Computed values

Crystal & Symmetry & System & Functional & Mean atomic volume [Å³/atom] & measured \\
\hline
Li1 O8 Sb3 & P2₁/c, monoclinic & pressure: 3 GPa & GGA-PBEsol & 11.2 & Li1 O8 Sb3 (P21/c) at ambient pressure: volume = 11.20 Å³/atom (diffraction) \\
cinnabar-type cadmium telluride & - & - & GGA-PBE & 32.3 & CdTe (F-43m): volume = 34.01 Å³/atom (diffraction) \\
N3 Sc2 Y1 & P4/mmm, tetragonal & ε_biax = -0.75% in the (100) plane & PET-MAD-S 1.6 (machine-learned potential) & 12.4 & - \\
spinel cadmium thioaluminate & - & - & GGA-PBEsol & 19.2 & CdAl2S4 (I-4): volume = 22.82 Å³/atom (diffraction) \\
Cr1 Mn1 O3 & R3, rhombohedral & - & GGA-PBE & 9.9 & - \\
B1 Ca1 F10 P1 & P6̄2m, hexagonal & - & PET-MAD-S 1.6 (machine-learned potential) & 11.9 & - \\
Al2 B3 Sb5 & C2, monoclinic & - & MACE-MPA-0 (machine-learned potential) & 22.4 & - \\
Mo1 Na2 O6 Ti1 & R3, rhombohedral & ε_biax = -1.5% in the (0001) plane & GGA-PBEsol & 11.0 & - \\
SnZrO3 & Pm-3m & - & LAK & 14.7 & - \\
NbVWS8 & Cm & at 3 GPa & rev-vdW-DF2 & 24.3 & - \\
ordered Si₀.₅Sn₀.₅ & P3m1, trigonal & - & r2SCAN meta-GGA & 27.1 & - \\
C1 Si3 & P4̄m2, tetragonal & - & GGA-PBE & 15.1 & - \\